Simulation summary

RPBE predicts that Cr2CoGa [Fm-3m] (at 4.5 GPa) has a density of states within about 0.2 eV of the Fermi energy of 1.134 states/eV per atom, a mean Fermi speed of 1.829 10⁵ m/s, a spin polarization P close to the Fermi level of 64.12 % and a largest local spin magnetic moment μ_spin of 2.299 Bohr magnetons.
GFN1-xTB (tight binding) predicts that BC8 Si has a K_0 of 71 GPa. Experiment gives it a bulk modulus of 117 GPa (Si-III (bc8), pressure derivative fixed at 5, compression).
PET-OMat-S (machine-learned potential) gives TiCo2 [P6_3/mmc, No. 194] a volume per atom of 12.2 Å3/atom. As measured, TiCo2 (Fd-3m) has a volume of 12.55 Å³/atom (diffraction).
PBEsol gives Hf3Si3N8 [C2, No. 5] an E_form of -1.34 eV per atom.
rigid-ion Morse (force field) gives ordered Mg0.8Zn0.2O [R-3m, No. 166] (-3% biaxial strain in the (10-10) plane) an energy difference ΔE with respect to the unstrained lattice of 19.96 meV/atom and an average in-plane stress (tensile positive) of -11.90 GPa.
PBE predicts that GeSnO4 [F-43m] has an E_form of -1.32 eV per atom.
PET-OMat-S (machine-learned potential) predicts that NbMo2 [P-3m1, No. 164] (+3% shear strain between [1-100] and [0001]) has a frequency of the lowest Γ-point optical mode (negative values denote imaginary frequencies) of 195.4 1/cm.
PW91 predicts that pyrargyrite Ag3SbS3 (at 0.5 GPa) has a computed energy gap of 0.86 eV. In experiments on Ag3SbS3 (pyrargyrite, R3c) at ambient pressure, the band gap is 1.84 eV (powder, diffuse reflectance spectroscopy).
PBE gives Cs2VPbI6 [Fm-3m] a largest local spin magnetic moment μ_spin of 2.561 Bohr magnetons.
PBEsol gives tetragonal PbTiO3 [P4mm] (+2% biaxial strain in the (001) plane) a relative permittivity ε_r (electronic contribution, averaged over directions) of 7.527 and a direction-averaged n(0) of 2.744. In the lab, unstrained PbTiO3 (P4mm) shows an electronic permittivity of 6.25 and a refractive index of 2.668 (ceramic, at 633 nm).
PBE predicts that SiCO4 [C222_1, No. 20] (at 15 GPa) has a m_e* of 1.26 m₀.
PBE predicts that hcp Rh [P63/mmc] (+1.6% uniaxial strain along [11-20]) has a volume per atom of 14.2 Å3/atom. Experimentally, unstrained Rh (Fm-3m) has a volume of 13.75 Å³/atom (diffraction).
GFN1-xTB (tight binding) predicts that Ga5P3As2 [Imm2] (remark: without LO-TO splitting) has a highest Γ-point phonon frequency of 336 1/cm.
PBE gives rock-salt AgCl [Fm-3m, No. 225] (+2.25% shear strain between [110] and [001]) a nearest-neighbor distance averaged over all atoms of 2.805 Å, a minimum distance from Cl to its nearest neighbors of 2.805 Å and a longest center-to-vertex distance in the Cl coordination polyhedron of 2.805 Å.
PBE gives YCrCo4 [Immm, No. 71] a volume per atom of 13.9 Å3/atom.
r2SCAN gives Cu4GaTaO8 [I-4m2, No. 119] a computed energy gap of 0.85 eV.
PBEsol predicts that HfZr2Nb2C2N3 [Imm2, No. 44] (+2.4% uniaxial strain along [100]) has a volume per atom of 11.6 Å3/atom.
PBE gives ordered Sc0.25In0.75N [Cm, No. 8] a volume per atom of 16.0 Å3/atom.
PBEsol gives ordered SnS0.25Se0.5Te0.25 [Pmm2, No. 25] (+2% biaxial strain in the (001) plane) a volume per atom of 27.5 Å3/atom.
PBEsol+D3(BJ) predicts that chalcopyrite CuGaSe2 (-1% uniaxial strain along [001]) has a volume per atom of 21.4 Å3/atom. In the lab, unstrained CuGaSe2 (I-42d) shows a volume of 21.76 Å³/atom (293 K, diffraction).
PET-OMat-S (machine-learned potential) gives PdNi3In2 [P-6m2, No. 187] a second-order elastic constant C44 of 33.10 GPa.
PBEsol0 predicts that ordered Mg0.2Zn0.8O [R3m, No. 160] (+1% biaxial strain in the (0001) plane, other dimensions held) has a computed smallest valence-to-conduction band gap at the same k-point of 3.268 eV. Measurements on Mg0.2Zn0.8O (alloy, Fm-3m) find a smallest direct gap of 4.73 eV (film, abstract says band gap).
vdW-DF-cx predicts that VZr2S3Se3 [P3m1, No. 156] has a magnetic moment per atom of 0.12 μB per atom.
MACE-MPA-0 (machine-learned potential) gives ordered Sn0.25Si0.75 [R3m, No. 160] a volume per atom of 24.0 Å3/atom.
PBEsol gives RuCoSi2 [P21] an E_form of -0.67 eV per atom.
MACE-MPA-0 (machine-learned potential) predicts that LuYO3 [P3m1, No. 156] (remark: without LO-TO splitting) has a highest Γ-point phonon frequency of 493 1/cm.
PBEsol+D3(BJ) gives cubic KCdF3 [Pm-3m, No. 221] a computed smallest valence-to-conduction band gap at the same k-point of 4.856 eV.
PET-OMat-S (machine-learned potential) predicts that ordered Sc0.5In0.5N [P-6m2, No. 187] (+2.4% uniaxial strain along [0001]) has an energy difference ΔE with respect to the unstrained lattice of 4.054 meV/atom and a σ (uniaxial, tension positive) of 3.626 GPa.
r2SCAN+rVV10 gives NbMo3Se8 [Pm, No. 6] a density of states within about 0.4 eV of the Fermi energy of 0.319 states/eV per atom.
r2SCAN gives Pb2AlTaO6 [P4/mmm, No. 123] (+0.5% biaxial strain in the (001) plane) a directionally averaged hole effective mass (harmonic mean) of 0.496 m₀, an energy difference ΔE with respect to the unstrained lattice of 0.536 meV/atom and an average in-plane stress (tensile positive) of 1.881 GPa.
PBEsol gives HfTi4CN4 [Imm2, No. 44] (on the lattice of HfZr4CN4) a nearest-neighbor distance averaged over all atoms of 2.231 Å and an average distance from the Ti site to its 6 nearest neighbors of 2.287 Å.
PBE predicts that CsCl-type HfRu has a density of states within about 0.2 eV of the Fermi energy of 0.223 states/eV per atom and a mean Fermi speed of 6.232 10⁵ m/s.